IrCo2Si6 (P-3m1)
functional: DFT-PBEsol
energy of formation: -0.56 eV/atom

La2SnN2S2 (P-6m2), at 3 GPa
functional: DFT-PBE
volume: 20.2 Å³/atom

Sr2TiSnO6 (Pmm2), at 7.5 GPa
functional: PW91
remark: doubtful
hole mass (harmonic mean over directions): 1.078 m_e

Mo3SnS4Se4 (Pmm2), -0.75% biaxial strain in the (010) plane
functional: PBE+D3(BJ)
density of states within about 0.4 eV of the Fermi level: 0.240 states/eV per atom
mean in-plane stress, positive in tension: -1.287 GPa

HfZr2TiO8 (Cmmm), -3% biaxial strain in the (001) plane, other dimensions held
functional: DFT-PBE
remark: without LO-TO splitting
top optical phonon: 840 cm-1

CdSe (Fm-3m)
functional: DFT (LDA)
volume: 21.7 Å³/atom
lab value: CdSe (P63mc): volume = 28.05 Å³/atom (diffraction)

Mo3ReS8 (P-6m2), at 0.5 GPa
functional: GFN1-xTB (tight binding)
remark: doubtful: it relaxed to a cell whose proportions differ from the given one's by over 8%
volume: 17.6 Å³/atom

Hf2NbNiSi4 (Pm)
functional: DFT (LDA)
calculated band gap: 0.00 eV

TiSi3O8 (C2)
functional: DFT (LDA)
calculated smallest direct gap: 4.647 eV

Al3PAsSb (P3m1), +1.5% shear strain between [0001] and [11-20]
functional: DFT (r2SCAN)
mean distance to the nearest neighbour: 2.452 Å
shortest distance from Al to its first shell of neighbours: 2.370 Å
longest distance from Al to its first shell of neighbours: 2.658 Å

RhCo4Ag (P-6), +3% biaxial strain in the (10-10) plane
functional: DFT-PBE
net moment: 1.32 μB/atom

K3Cl2Br (P-3m1), +2% biaxial strain in the (0001) plane, other dimensions held
functional: LDA (VWN)
mean electron mass: 0.37 m_e

OsSnTe (Pmn21)
functional: DFT-PBEsol
energy of formation: 0.03 eV/atom

Bi2Te2Se, nanosheet, +0.8% biaxial strain in its plane
functional: DFT-PBEsol
remark: doubtful: the k-points may have missed a band edge, or a crossing of bands
ionization energy: 5.51 eV

VNb3P4 (Pmm2)
functional: DFT-PBE
density: 6.095 g/cm³
mean distance to the nearest neighbour: 2.482 Å
lattice constant a: 3.292 Å
lattice constant b: 6.589 Å
lattice constant c: 5.697 Å
mean distance from the Nb site to its 6 nearest neighbours: 2.534 Å

Nb2Cd3P4 (P-43m)
functional: DFT (r2SCAN)
density: 5.397 g/cm³
mean distance to the nearest neighbour: 2.510 Å
lattice constant a: 5.839 Å
mean distance from the P site to its 5 nearest neighbours: 2.540 Å

ZrCl4 (P2/c), -2.4% biaxial strain in the (001) plane
functional: PBE+D3(BJ)
static permittivity: 6.4

CdSb (Pbca)
functional: PET-OMAD-S (machine-learned potential)
volume: 28.3 Å³/atom
lab value: volume = 28.46 Å³/atom (diffraction)

Ge2HfZrO6 (R3m)
functional: SevenNet-0 (machine-learned potential)
bulk modulus: 95 GPa

Ti4CrN5 (Immm)
functional: DFT-PBEsol
energy of formation: -1.68 eV/atom

C15 ZrZn2, at 2.5 GPa
functional: optB88-vdW
density of states within about 0.2 eV of the Fermi level: 1.264 states/eV per atom

Y2Sc5InN8 (C222)
functional: PET-OMat-S (machine-learned potential)
energy of formation: -1.59 eV/atom

CdZn3S4 (P3m1), +0.75% biaxial strain in the (10-10) plane
functional: DFT (LDA)
volume: 20.4 Å³/atom

BaPbZr2O6 (I4mm)
functional: PBE0@PBE
calculated band gap: 5.74 eV

HfC2 (P6/mmm), on the lattice of HfB2
functional: rSCAN
calculated band gap: 0.00 eV

InGa2P2As (Imm2), +2.4% uniaxial strain along [100], other dimensions held
functional: DFT-PBEsol
mean distance to the nearest neighbour: 2.436 Å
shortest distance from Ga to its first shell of neighbours: 2.400 Å
longest distance from Ga to its first shell of neighbours: 2.451 Å

Li4ClI3 (Cm), at 0.5 GPa
functional: HSE06@PBE
calculated smallest direct gap: 5.157 eV

WCo6 (I4/mmm)
functional: PET-OMat-S (machine-learned potential)
energy of formation: 0.09 eV/atom

WTiO4 (Cmmm), +1% uniaxial strain along [001]
functional: LAK
density of states within about 0.2 eV of the Fermi level: 0.599 states/eV per atom

ScBa2NbO6 (P4/mmm), +4.5% biaxial strain in the (001) plane
functional: DFT-PBEsol
remark: doubtful
hole mass (harmonic mean over directions): 1.587 m_e

Li2RhIn (F-43m)
functional: DFT (r2SCAN)
density of states within about 0.2 eV of the Fermi level: 0.343 states/eV per atom
mean Fermi velocity: 7.906 10⁵ m/s

Ni3GeSi2 (Pm), -2% uniaxial strain along [001]
functional: DFT-PBEsol
density of states within about 0.4 eV of the Fermi level: 0.311 states/eV per atom